DFT results

In the lab, CdSe (P63mc) shows a band gap of 1.74 eV (α, 298 K). hexagonal cadmium selenide was studied in HSE06 hybrid DFT, where its theoretical band gap equals 1.57 eV.
Sc replacing Ta (site 1 of 2) in Ta2TiSiC4 in P3m1 (1/8 substitution) was studied in DFT (PBEsol), where its electronic DOS in a window of about ±0.4 eV centered on the Fermi energy equals 0.304 states/eV per atom.
The (10-10) surface of Co3AuSn2 in P-3m1 (3.7 Å film) was studied in r2SCAN+rVV10, where its vacuum work function equals 4.48 eV.
Within HISS, Sc3FeSi3 in C2/m is found to have an electronic DOS in a window of about ±0.4 eV centered on the Fermi energy of 0.380 states/eV per atom.
Within optB86b-vdW, the (100) surface of Mg4PtCu in I422 (12.8 Å film) (remark: doubtful: it includes the strain energy of another functional's geometry) is found to have a surface energy of 1.25 J m⁻².
Measurements on TaP (I41md) find a = 3.32, c = 11.34 Å (body-centred tetragonal, non-centrosymmetric, single crystal, 300 K, x-ray diffraction). Within r2SCAN meta-GGA, TaP in I41md is found to have a unit-cell parameter a of 3.321 Å and a c of 11.41 Å.
Within r2SCAN meta-GGA, a thin (100)-oriented layer of dihafnium silicide (thickness of about 10 Å, with substitution of the outermost Hf by Ti) is found to have a vacuum work function of 3.01 eV.
Within r2SCAN+rVV10, a neutral In-on-Zn antisite in CaZnIn in P31m (27-atom cell, chemical potentials of the pure elements) is found to have an E_form of -0.55 eV.